First-principles data

With PBEsol, we obtain for HfZrTiN3 [I4mm] (+2.25% biaxial strain parallel to (100)) a lattice parameter c of 13.62 Å, a density ρ of 8.825 g cm⁻³, a nearest-neighbor distance averaged over all atoms of 2.196 Å, a minimum first-shell coordination distance d_min of Hf of 2.143 Å, a maximum first-shell bond length around hafnium of 2.338 Å and an ε_zz (z normal to the (100) plane) of -1.475 %.
With rVV10, we obtain for WMo3Te8 [Pmm2] a softest optical mode frequency at q = 0 (negative if unstable) of 22.30 cm⁻¹.
Calculations on B2 RuAl [Pm-3m] with MS2 yield a cell volume per atom of 13.2 Å³ per atom. When RuAl (Pm-3m) is measured, the volume is 13.39 Å³/atom (diffraction).
Calculations on a sheet of SnPtS2Se2 with PBE (remark: doubtful) yield a valence band maximum below the vacuum level of 5.93 eV.
Calculations on TiWRu2 [P4/mmm] (+1.5% biaxial strain in the (001) plane) with PBE yield a density of states within about 0.2 eV of the Fermi energy of 0.748 states/eV per atom and a mean Fermi velocity ⟨v_F⟩ of 4.103 10⁵ m/s.
Calculations on Ag3Cu2NiSn2 [Pmm2] (-0.75% biaxial strain in the (001) plane) with r2SCAN yield a cell volume per atom of 16.2 Å³ per atom.
With EAM (force field), we obtain for CuCo7 [Cmm2] (remark: without LO-TO splitting) a highest phonon wavenumber at q = 0 (without LO–TO splitting) of 316 cm⁻¹.
With r2SCAN+D3(BJ), we obtain for AlBNSb [P-6m2] a softest optical mode frequency at q = 0 (negative if unstable) of -220.6 cm⁻¹.
With GW (G0W0@PBE), we obtain for rock-salt CsCl (+1% biaxial strain parallel to (001)) a calculated band gap E_g of 7.55 eV. Experimentally, unstrained CsCl (Pm-3m) has a band gap of 8.3 eV.
Calculations on LaYO3 [P3m1] with PBEsol yield a density ρ of 6.273 g cm⁻³, a nearest-neighbor distance averaged over all atoms of 2.307 Å, an a-axis length of 3.777 Å, a lattice parameter c of 5.911 Å and an Y-site bond length averaged over the 4 nearest neighbours of 2.220 Å.
With GFN1-xTB (tight binding), we obtain for NbMoS3Se [P3m1] a softest optical mode frequency at q = 0 (negative if unstable) of 11.01 cm⁻¹.
With PET-OMAD-S (machine-learned potential), we obtain for TiSiC2 [R3m] (cell parameters taken from GeSiC2) a softest optical mode frequency at q = 0 (negative if unstable) of 287.3 cm⁻¹.
With PBE, we obtain for SiC [R-3m] (-0.8% uniaxial strain parallel to [11-20]) an a-axis length of 3.094 Å, a lattice parameter c of 16.04 Å, a density ρ of 3.019 g cm⁻³, a nearest-neighbor distance averaged over all atoms of 1.757 Å, a minimum first-shell coordination distance d_min of C of 1.611 Å and a maximum first-shell bond length around carbon of 1.611 Å. Experiment gives unstrained SiC (phase not stated) a density of 3.2 g/cm³ (fibre).
Calculations on ilmenite-type MgTiO3 with rigid-ion Morse (force field) yield an energy relative to the I4/mcm phase of -95.40 meV per atom.
With PBEsol, we obtain for In7P4As3 [Cm] (-1.2% biaxial strain parallel to (001)) a maximum first-shell bond length around phosphorus of 2.550 Å and an ε_zz (z normal to the (001) plane) of 0.867 %.
Calculations on Na5CoSO2 [P4/mmm] (-0.5% biaxial strain parallel to (001)) with PBE yield a cell volume per atom of 19.0 Å³ per atom. As measured, unstrained Na5CoSO2 (P4/mmm) has a volume of 18.92 Å³/atom (diffraction).